Calculated properties

Cu2CdSiS2Te2 (C2), uniaxial strain ∥ [001]: -1% by DFT (r2SCAN) => wavenumber of the lowest-lying optical phonon at the Brillouin zone centre (negative if imaginary) 53.12 cm-1
cinnabar-type mercuric selenide by r²SCAN+D3(BJ) (remark: without LO-TO splitting) => highest optical phonon frequency at Γ 223 cm-1; vs experimental value: HgSe (F-43m): highest zone-centre phonon 133 cm⁻¹ (90 K, Raman scattering)
CsRbLi2TiSe4 (P2) by r²SCAN+D3(BJ) => calculated E_g^dir 2.242 eV
zinc-blende cadmium sulphide, uniaxial strain ∥ [111]: +1.5% by hybrid DFT (HSE06) => calculated E_g^dir 2.081 eV; vs experimental value: unstrained CdS (sphalerite, F-43m): band gap 2.42 eV (298 K)
Si2SSe3 (C2) by r²SCAN+D3(BJ)-ATM => formation energy per atom -0.58 eV atom⁻¹
InGaI6 (C2), keeping the InGaAt6 lattice by HSE06+D3(BJ) => wavenumber of the lowest-lying optical phonon at the Brillouin zone centre (negative if imaginary) 43.04 cm-1
InGa5B2Sb8 (R3m) by MACE-MPA-0 (machine-learned potential) => wavenumber of the lowest-lying optical phonon at the Brillouin zone centre (negative if imaginary) 21.28 cm-1
MgZn5Se6 (P3m1) by AM05 (remark: doubtful: it includes the strain energy of another functional's geometry) => formation energy per atom -0.73 eV atom⁻¹
CaPtGeSi2 (I4mm) by hybrid DFT (HSE06) => density of states within about 0.2 eV of the Fermi energy 0.227 states/eV per atom, modulus of rigidity (Hill average) 45.95 GPa, Young's modulus E in the Hill approximation 120.5 GPa, elastic constant C11 154.9 GPa, elastic constant C12 72.81 GPa, elastic constant C13 80.72 GPa
Ag2ZnSiSe2S2 (Pc) by DFT (LDA) (remark: doubtful) => hole effective mass (harmonic mean over directions) 0.923 m_0
Al2Te2BrI (Cm) by PET-OMat-S+D3(BJ) (machine-learned potential) => formation energy per atom -0.73 eV atom⁻¹
Ti2W2C3 (Imm2) by PET-OMat-S (machine-learned potential) => wavenumber of the lowest-lying optical phonon at the Brillouin zone centre (negative if imaginary) 111.3 cm-1